Computed values

compound  symmetry  system  functional  remark  calculated band-gap energy [eV]  experimental value
Ge2Na2Se5  Cmcm  -2.4% uniaxial strain along [010]  DFT-PBE  -  1.6  -
Ag3AuCu2Sn2  Amm2  at 15 GPa  LAK  -  0.0  -
CO8Si2Sn  P3m1  at 1.5 GPa  HSE06@PBE  -  4.8  -
SrGa2Se4  Cccm  -1.2% biaxial strain in the (010) plane  DFT-r2SCAN  -  2.2  -
GeSi3  R3m  +1.5% biaxial strain in the (0001) plane  revPBE  -  0.5  -
γ-CuBr  F-43m  +1% biaxial strain in the (111) plane  GW (G₀W₀@PBE)  -  1.2  unstrained CuBr (F-43m): band gap = 3.0 eV
dyscrasite (Ag3Sb)  Pmm2  -0.5% biaxial strain in the (001) plane  DFT-PBEsol  -  0.0  unstrained Ag3Sb (phase not stated): band gap = 0 eV (metallic, no gap)
WMoS3Se  Cm  +0.75% biaxial strain in the (100) plane  HSE06@PBE  -  1.2  -
N2OSiTi  Cc  -  HSE06+D3(BJ)  -  3.8  -
Ba3O9Ti2Zr  Pmm2  at 4 GPa  DFT-PBE  -  2.2  -
GeSiO3  R-3  -  DFT-HSE06  -  3.8  -
C5Si4Zr  R3m  -  DFT-PBE  -  1.0  -
Cd4SSeTe2  Pm  -1.5% biaxial strain in the (001) plane  DFT-PBEsol  doubtful: the gap is so narrow that the bands may be crossed or inverted  0.1  -
Al4S2SeTe  -  2D sheet  WC  -  1.3  -
GeO6SnZn2  C2/m  -2% uniaxial strain along [001]  DFT-PBE  -  1.6  -
AlB5N6  R32  -2% biaxial strain in the (0001) plane  DFT (LDA)  -  3.8  -
magnesium sulphide (MgS)  P6_3mc  -  B3LYP  -  5.0  -
tungstenite (tungsten disulphide)  P6_3/mmc  -2.25% uniaxial strain along [11-20], other dimensions held  LAK  -  1.2  unstrained WS2 (P63/mmc): band gap = 1.35 eV (indirect)
AgAuCu2  P3m1  +2.4% biaxial strain in the (10-10) plane  DFT-PBEsol  -  0.0  -
BaCaHf2O6  Imm2  -  MS2  -  4.3  -
GaN2Sc  P3m1  on the lattice of GaAlN2  GW (G₀W₀@PBE)  -  4.1  -
CoIrSi4  R-3m  at 1.5 GPa  DFT (LDA)  -  0.0  -
ZrTiO4  Cmmm  +1.6% biaxial strain in the (100) plane  DFT-HSE06  -  3.6  unstrained ZrTiO4 (alloy, Pbcn): band gap = 3.65 eV (diffuse reflectance at room temperature)
SeTeW  -  2D sheet  DFT-HSE06  -  2.0  -